DFT results

At the DFT-HSE06 level, triniobium aluminide (P4/mmm) (remark: doubtful: it includes the strain energy of another functional's geometry) shows a formation energy of -0.2 eV/atom. Experiment gives Nb3Al (Pm-3n) a formation enthalpy of -77 kJ/mol (powder, 298 K, Knudsen effusion vapour pressure).